| crystal | space group | system | method | remark | volume per atom [Å³/atom] | experiment |
|---|---|---|---|---|---|---|
| SeO2 | P212121 | - | BEEF-vdW | doubtful: it relaxed to a cell whose proportions differ from the given one's by over 8% | 17.1 | SeO2 (P42/mbc): volume = 14.58 Å³/atom (139 K, diffraction) |
| SnO | Pmn21 | - | LDA | - | 17.3 | SnO (P4/nmm): volume = 18.13 Å³/atom (296 K, diffraction) |
| Pt3Zn | Fmmm | - | HSE06 | - | 14.9 | Pt3Zn (Pm-3m): volume = 14.75 Å³/atom (diffraction) |
| CuYTe2 | R3m | - | GGA-PBEsol | - | 30.9 | - |
| BaLuO6I | P312 | +3% (0001) biaxial strain | GGA-PBEsol | - | 16.8 | - |
| Mn3Rh | Pm-3m | +2.25% (001) biaxial strain | GGA-PBEsol | doubtful | 11.8 | - |
| Hf6ZrTiRh4 | I4mm | - | HISS | - | 18.2 | - |
| Ga2AlP3 | I-4m2 | 3 GPa | r²SCAN | - | 19.7 | - |
| In4GaSb5 | Imm2 | - | HSE12s | - | 33.7 | - |
| CuInS2 | C2/m | - | r2SCAN+D3(BJ) | - | 22.4 | CuInS2 (I-42d): volume = 21.20 Å³/atom (diffraction) |
| Ca8Cd3Ag | P422 | - | r²SCAN | - | 33.2 | - |
| Zr2MoAu | Fm-3m | - | HSE12s | - | 18.9 | - |